We ran r2SCAN on MgHg5Se4Te2 [P3m1, No. 156] (remark: without LO-TO splitting) and found that its highest phonon wavenumber at q = 0 (without LO–TO splitting) is 245 cm^-1. When TlS3Cl [R3m] is calculated with PBEsol (remark: without LO-TO splitting), the highest phonon wavenumber at q = 0 (without LO–TO splitting) is 539 cm^-1. When CuGe2As3 [Cc, No. 9] is calculated with r2SCAN (remark: without LO-TO splitting), the highest phonon wavenumber at q = 0 (without LO–TO splitting) is 276 cm^-1. When Mg2Pd [I4/mmm] (on the lattice of Ti2Pd) is calculated with EAM (force field) (remark: without LO-TO splitting), the highest phonon wavenumber at q = 0 (without LO–TO splitting) is 380 cm^-1. When Ti3CN2 [I4/mmm, No. 139] is calculated with PET-OMAD-S (machine-learned potential) (remark: without LO-TO splitting), the highest phonon wavenumber at q = 0 (without LO–TO splitting) is 654 cm^-1. In experiments on unstrained InP (zincblende, F-43m), the highest zone-centre phonon is 308.2 cm⁻¹ (4.2 K, quoted from earlier work). We ran Vashishta (force field) on wurtzite InP [P63mc, No. 186] (uniaxially strained by +1.5% along [1-100]) (remark: without LO-TO splitting) and found that its highest phonon wavenumber at q = 0 (without LO–TO splitting) is 354 cm^-1. We ran BLYP on NiIn2 [Fm-3m] (+2% biaxial strain in the (001) plane) (remark: without LO-TO splitting) and found that its highest phonon wavenumber at q = 0 (without LO–TO splitting) is 126 cm^-1. We ran r2SCAN on CdBeZn2S4 [P3m1, No. 156] (+4.5% [1-100]/[0001] shear strain) (remark: without LO-TO splitting) and found that its highest phonon wavenumber at q = 0 (without LO–TO splitting) is 590 cm^-1. When Co2InGe2 [P-3m1, No. 164] is calculated with PET-OMat-S (machine-learned potential) (remark: without LO-TO splitting), the highest phonon wavenumber at q = 0 (without LO–TO splitting) is 313 cm^-1. We ran PET-OMat-S (machine-learned potential) on NbTa2Mo6 [P-31m, No. 162] (remark: without LO-TO splitting) and found that its highest phonon wavenumber at q = 0 (without LO–TO splitting) is 231 cm^-1. In the lab, unstrained BaC2 (I4/mmm) shows a highest zone-centre phonon of 1833 cm⁻¹ (Raman). We ran r2SCAN on BaC2 [C2/m, No. 12] (keeping the CaC2 lattice) (remark: doubtful: a control may not isolate what it is meant to, or may not be quite as described; without LO-TO splitting) and found that its highest phonon wavenumber at q = 0 (without LO–TO splitting) is 1996 cm^-1. When Ti2Co3NiAl6 [I4mm, No. 107] (at a pressure of 6 GPa) is calculated with PET-OMAD-S (machine-learned potential) (remark: without LO-TO splitting), the highest phonon wavenumber at q = 0 (without LO–TO splitting) is 409 cm^-1. We ran HSE06 on LiIrTe2 [R-3m, No. 166] (remark: without LO-TO splitting) and found that its highest phonon wavenumber at q = 0 (without LO–TO splitting) is 188 cm^-1. We ran r2SCAN on Y2InCu3O6 [C2/m, No. 12] (remark: without LO-TO splitting) and found that its highest phonon wavenumber at q = 0 (without LO–TO splitting) is 673 cm^-1. When RbNbO3 [R3m] (on the lattice of KNbO3) is calculated with PBEsol (remark: without LO-TO splitting), the highest phonon wavenumber at q = 0 (without LO–TO splitting) is 555 cm^-1. When Si2C3 [I-4m2, No. 119] is calculated with r2SCAN (remark: without LO-TO splitting), the highest phonon wavenumber at q = 0 (without LO–TO splitting) is 1031 cm^-1.